Simulation summary

Within SCAN, UAs2 [P4/nmm] is found to have a cell parameter a of 3.921 angstrom and a c of 8.054 angstrom. When UAs2 (P4/nmm) is measured, a = 3.954, c = 8.116 Å (Cu2Sb type (C38), X-ray powder diffraction).
aragonite-type SrCO3 was studied in LDA, where its cell parameter a equals 5.785 angstrom, its b-axis length equals 5.029 angstrom and its c equals 8.310 angstrom. As measured, SrCO3 (Pnma) has a = 6.023 Å (powder X-ray diffraction, on the paper's own axes).
Within PBEsol, ThOS [P4/nmm] is found to have a cell parameter a of 3.936 angstrom and a c of 6.695 angstrom. When it is measured, a = 3.973, c = 6.733 Å (PbFCl type, single crystal).
wittichenite (BiCu3S3) was studied in r²SCAN-L, where its cell parameter a equals 6.701 angstrom, its b-axis length equals 7.704 angstrom and its c equals 10.510 angstrom. Experimentally, it has a = 6.716, b = 7.723, c = 10.395 Å (diffraction, on the paper's own axes).
Within AM05, post-perovskite CaIrO3 is found to have a cell parameter a of 3.173 angstrom, a b-axis length of 9.693 angstrom and a c of 7.251 angstrom. Experiment gives CaIrO3 (Cmcm) a = 3.135, b = 9.876, c = 7.295 Å (2 K, diffraction, on the paper's own axes).
Within PBE+D3, zircon-type ZrSiO4 is found to have a cell parameter a of 6.634 angstrom and a c of 6.006 angstrom. Experiment gives it a = 6.607, c = 6.009 Å (zircon, natural, slightly radiation-damaged, R200 size fraction, X-ray powder diffraction).
wurtzite InN [P63mc] was studied in revTPSS, where its cell parameter a equals 3.558 angstrom and its c equals 5.730 angstrom. In experiments on InN (P63mc), a = 3.545, c = 5.703 Å (wurtzite).
Within BEEF-vdW, Mg2GeSe4 [Pnma] is found to have a cell parameter a of 13.701 angstrom, a b-axis length of 7.964 angstrom and a c of 6.427 angstrom.
rhombohedral Sb [R-3m] was studied in LDA, where its cell parameter a equals 4.293 angstrom and its c equals 10.952 angstrom. In experiments on it, a = 4.307, c = 11.273 Å (rhombohedral, hexagonal axes).
Sm4GaSbS9 [Aea2] was studied in PBE, where its cell parameter a equals 13.737 angstrom, its b-axis length equals 14.103 angstrom and its c equals 14.433 angstrom. Measurements on it find a = 13.64, b = 13.983, c = 14.166 Å (293 K, diffraction, on the paper's own axes).
Within r²SCAN+D3, SrMgSnSe4 [Fdd2] is found to have a cell parameter a of 21.774 angstrom, a b-axis length of 21.894 angstrom and a c of 13.413 angstrom. In the lab, it shows a = 21.76, b = 21.858, c = 13.406 Å (293 K, diffraction, on the paper's own axes).
Within PBE0, Rb3Sb2Br9 [P-3m1] is found to have a cell parameter a of 7.987 angstrom and a c of 9.749 angstrom. Experimentally, Rb3Sb2Br9 (P-3m1) has a = 7.939, c = 9.718 Å (diffraction).